* MnS2 (No. 186): r2SCAN+rVV10 calculated band-gap energy 0.25 eV; vs experimental value: MnS2 (Pa-3): band gap 2.0 eV (approximate value quoted from Zhou et al.)
* NbTaAl2O8 (No. 8): HSE06 lattice parameter along the a axis 12.12 Å, unit-cell edge length b 3.771 Å, lattice constant c 6.447 Å, conventional-cell β 107.7 deg
* PbSrSe2 (No. 123): PBEsol calculated maximum gap around the Fermi energy 0.742 eV, calculated energy separation between the highest filled and lowest empty states 0.742 eV
* Zr2B (No. 160): r2SCAN volume 17.1 Å^3/atom
* Zn2HgTe3 (11-20) surface (No. 156), 4.4 Å film: PET-OMat-S (machine-learned potential) surface energy 0.13 J/m2
* AlCuNiNb (110) surface (No. 216), 6.3 Å film: HSE12 calculated band-gap energy 0.00 eV
* delafossite AgAlO2 (R-3m), Zn substituting for Al, 1 in 7: r2SCAN energy of substitution 5.65 eV
* Fr3LuF6 (I4/m), neutral F vacancy (6-fold site), 30-atom cell: HSE06 (remark: doubtful) calculated maximum gap around the Fermi energy 5.522 eV, total spin magnetic moment of the cell 0.500 μB, maximum spin magnetic moment on a single atom 0.050 μB